Computed values

Within LDA (VWN), TiSi2C3 (space group I-4m2) (-1% biaxial strain in the (001) plane) is found to have a computed minimum direct energy gap of 0.783 eV.
W3MoS8 (space group P-6m2) was studied in PBE+D3(BJ), where its computed minimum direct energy gap equals 1.494 eV. Measurements on Mo0.25W0.75S2 (alloy, P63/mmc) find a band gap of 2.27 eV (1 layer, 300 K, scanning tunnelling spectroscopy).
LaYAl2O6 (space group Imm2) (+0.5% biaxial strain in the (001) plane) was studied in LDA, where its computed minimum direct energy gap equals 4.107 eV.
Within B3PW91, K2BaS2 (space group P-3m1) (+1% uniaxial strain along [11-20], other dimensions held) is found to have a computed minimum direct energy gap of 4.300 eV.
Within GW (G0W0@PBEsol), zinc-blende silicon carbide (at 6 GPa) is found to have a computed minimum direct energy gap of 5.632 eV. In the lab, SiC (cubic, F-43m) at ambient pressure shows a smallest direct gap of 6.0 eV (300 K).
zinc-blende GaP (space group F-43m) was studied in AM05, where its computed minimum direct energy gap equals 1.824 eV. Experiment gives GaP (F-43m) a smallest direct gap of 2.78 eV (zincblende, 300 K, at zone centre).
HgK2O2 (space group I4/mmm) (-1% biaxial strain in the (110) plane) was studied in HSE06@PBE, where its computed minimum direct energy gap equals 3.864 eV.
Within optB88-vdW, cubic tricobalt tetroxide (at 3 GPa) is found to have a computed minimum direct energy gap of 0.243 eV.
Hf3Ge3N8 (space group R3) was studied in PBE0@PBE, where its computed minimum direct energy gap equals 4.258 eV.
Within HSE06@PBE, WZrLi2O6 (space group R3) (-4.5% biaxial strain in the (0001) plane) is found to have a computed minimum direct energy gap of 4.997 eV.
GaAl2As3 (space group P3m1) was studied in GW (G0W0@PBE), where its computed minimum direct energy gap equals 1.913 eV.
beta-quartz germania was studied in PBEsol, where its computed minimum direct energy gap equals 3.265 eV. In the lab, GeO2 (rutile, P42/mnm) shows a band gap of 4.68 eV (10 K, optical absorption).
Within HSE06@PBE, In2PI (space group R3m) is found to have a computed minimum direct energy gap of 1.527 eV.
Within PBE, a nanosheet of Sn2TiS6 (-0.75% biaxial strain in its plane) is found to have a computed minimum direct energy gap of 0.907 eV.
MgSrH4 (space group Cmc2_1) (at 2 GPa) was studied in HSE06@PBE, where its computed minimum direct energy gap equals 4.208 eV.
Within PBEsol, beta-silicon nitride (space group P6_3/m) (+2.4% uniaxial strain along [1-100]) is found to have a computed minimum direct energy gap of 4.426 eV. Experiment gives unstrained Si3N4 (c (cubic), Fd-3m) a band gap of 4.8 eV.
La2YLuO6 (space group Pm) was studied in PBE0@PBE, where its computed minimum direct energy gap equals 6.802 eV.
Ba3Al2SnO8 (space group Cm) was studied in PBE+U, where its computed minimum direct energy gap equals 2.149 eV.
ordered PbTi0.5Zr0.5O3 (space group Fm-3m) was studied in r2SCAN, where its computed minimum direct energy gap equals 2.896 eV.
AlBN2 (space group P3m1) (-3% uniaxial strain along [11-20], other dimensions held) was studied in GW (G0W0@PBE), where its computed minimum direct energy gap equals 6.662 eV.
calcium carbonate (space group Pnma) (+0.8% biaxial strain in the (001) plane) was studied in HSE06@PBE, where its computed minimum direct energy gap equals 7.040 eV.
Within HSE06, rutile HfO2 (space group P42/mnm) is found to have a computed minimum direct energy gap of 5.675 eV. Measurements on HfO2 (phase not stated) find a smallest direct gap of 5.9 eV.
Within PBEsol, a nanosheet of GeSb2STe3 (-0.8% uniaxial strain along a shortest lattice vector) is found to have a computed minimum direct energy gap of 0.481 eV.
BaSrZr2O6 (space group P4/mmm) (+0.75% biaxial strain in the (001) plane) was studied in PBEsol, where its computed minimum direct energy gap equals 3.419 eV.